Simulation summary

* Ba2V3O9 in P21, #4, +0.75% [001] uniaxial strain: HSE largest spin moment on one atom 0.781 μB, energy relative to the unstrained cell 0.263 meV/atom, uniaxial stress, positive in tension 0.803 GPa
* La2GaFeO6 in R-3, #148: DFT-LDA (remark: not the ground state) largest spin moment on one atom 4.077 μB
* MnAlF5 in Immm, #71, biaxial ε∥ = +2.4%, (100) plane: r2SCAN+rVV10 largest spin moment on one atom 4.418 μB, energy relative to the unstrained cell 10.04 meV/atom, mean in-plane stress, positive in tension 5.311 GPa [measured: unstrained MnAlF5 (phase not stated): ordered moment 4.05 μB (for Mn, 1.2 K)]
* Rb2V2Br5Cl in Amm2, #38: r2SCAN+rVV10 (remark: not the ground state) largest spin moment on one atom 2.606 μB
* NaGdSe2 in R-3m, #166, biaxial ε∥ = -0.8%, (0001) plane: HSE largest spin moment on one atom 7.034 μB, energy relative to the unstrained cell 1.030 meV/atom, mean in-plane stress, positive in tension -0.798 GPa
* ilmenite-type MnNiO3 in R-3, #148, biaxial ε∥ = -1%, (0001) plane: GGA-PBEsol largest spin moment on one atom 2.235 μB, energy relative to the unstrained cell 2.198 meV/atom, mean in-plane stress, positive in tension -3.934 GPa [measured: unstrained MnNiO3 (R-3): ordered moment 2.2 μB (for Mn, neutron diffraction)]
* V3GaO8 in Cm, #8: HSE largest spin moment on one atom 0.792 μB
* MnPtS4 in P-1: HSE largest spin moment on one atom 3.501 μB
* paramontroseite vanadium(IV) oxide, +1.8% shear, axes [001] and [100]: HISS largest spin moment on one atom 0.875 μB, energy relative to the unstrained cell 0.544 meV/atom, shear stress 0.926 GPa
* MnSc2S2Se2 in P1, #1: M08-HX largest spin moment on one atom 4.506 μB
* MoVTe4 in P-6m2, #187, -4.5% [1-100] uniaxial strain: rVV10 largest spin moment on one atom 1.008 μB, energy relative to the unstrained cell 15.58 meV/atom, uniaxial stress, positive in tension -4.067 GPa
* Pb2NiF6 in P-3, #147, same cell size and shape as Sn2NiF6: HSE largest spin moment on one atom 1.802 μB
* NiSnF6 in R-3, #148, under an applied pressure of 5 GPa: r²SCAN largest spin moment on one atom 1.762 μB
* KNdTe2 in R-3m, #166: HSE largest spin moment on one atom 3.027 μB
* Mn4SSeTe2 in R3m, #160: HSE largest spin moment on one atom 4.612 μB
* cubic manganese hexafluorozirconate, biaxial ε∥ = -0.5%, (001) plane: PBEsol+U largest spin moment on one atom 4.695 μB
* SrVF6 in R-3m, #166: LDA+U largest spin moment on one atom 0.936 μB
* L12 TiCo3, biaxial ε∥ = -1.2%, (110) plane: DFT-LDA largest spin moment on one atom 0.199 μB
* orthorhombic copper metagermanate, biaxial ε∥ = +1%, (001) plane: rVV10 (remark: not the ground state) largest spin moment on one atom 0.646 μB, energy relative to the unstrained cell 1.227 meV/atom, mean in-plane stress, positive in tension 1.577 GPa
* TiNbF6 in Fm-3m, #225: r²SCAN largest spin moment on one atom 1.192 μB
* HgMn3Se3Te in P3m1, #156: AM05 (remark: not the ground state) largest spin moment on one atom 4.380 μB
* YTiBr6 in R3, #146: HSE06+D3(BJ) largest spin moment on one atom 0.901 μB
* Ba2LaRuO6 in R-3, #148: rSCAN (remark: not the ground state) largest spin moment on one atom 2.111 μB [measured: Ba2LaRuO6 (P-1): ordered moment 1.96 μB (powder, for Ru, neutron diffraction)]
* ilmenite nickel titanium trioxide in R-3, #148, -1.5% [0001] uniaxial strain: rVV10+U+SOC (remark: not the ground state) largest spin moment on one atom 1.763 μB, largest orbital moment on one atom, in size 0.143 μB [measured: unstrained NiTiO3 (R-3): ordered moment 2.3 μB (for Ni, neutron diffraction)]